Calculated properties

formula; symmetry; method; V/N [Å^3/atom]; measured
Hf3CPN; P-3m1; r²SCAN; 13.9; -
lanthanum cobalt chromium oxide La4Co3CrO12; P-1, triclinic; r2SCAN+U; 11.3; -
Y6AlTe2; P-62m; r2SCAN+rVV10; 27.8; -
La3As2O; Pnma, orthorhombic; r2SCAN+rVV10; 25.8; -
barium bismuthate; Imma, orthorhombic; r²SCAN; 16.6; BaBiO3 (C2/m): volume 16.42 Å³/atom (diffraction)
indium telluride In5Te; Cmmm, orthorhombic; r²SCAN; 28.5; -
lanthanum magnesium silicide La2MgSi3; Fmmm, orthorhombic; r²SCAN; 23.3; -
Rb4Au7Sn2 intermetallic; R-3m, rhombohedral; r²SCAN; 30.4; volume 29.88 Å³/atom (diffraction)
Y6RhP2S3; C2/m, monoclinic; r²SCAN; 22.2; -
C8H7KO2Se; P2_1/c, monoclinic; r2SCAN+rVV10; 11.4; -
Ti3VRh2; Cmmm; r²SCAN; 14.7; -
sodium cobalt plutonium chloride NaCoPuCl6; P-31c, trigonal; r2SCAN+U; 26.1; -